Simulation summary

When TiPtS4 in P2/m (at 1.5 GPa) is calculated with PBE+D3(BJ), the average volume per atom is 17.6 Å3/atom.
When monoclinic Al3AsSb2 in Cc is calculated with DFT-PBEsol, the average volume per atom is 27.0 Å3/atom.
We ran rigid-ion Morse (force field) on tetragonal BaSr2Zr3O9 in P4/mmm and found that its average volume per atom is 14.5 Å3/atom.
We ran DFT-PBE on trigonal HfTiN2 in P-3m1 and found that its average volume per atom is 11.1 Å3/atom.
When SrTiO3 in P4mm is calculated with MACE-MPA-0+D3(BJ) (machine-learned potential), the average volume per atom is 12.1 Å3/atom. Experiment gives SrTiO3 (Pm-3m) a volume of 11.85 Å³/atom (diffraction).
When TiSnSe4 in P3m1 (-1% biaxial strain in the (0001) plane) is calculated with DFT (LDA), the average volume per atom is 22.6 Å3/atom.
We ran DFT-PBEsol on orthorhombic Ca2Cr2O5 in Pbam (remark: not the ground state) and found that its average volume per atom is 11.4 Å3/atom.
When defect chalcopyrite CdAl2S4 in I-4 is calculated with PET-OMAD-S+D3(BJ) (machine-learned potential), the average volume per atom is 21.2 Å3/atom. In experiments on it, the volume is 22.82 Å³/atom (diffraction).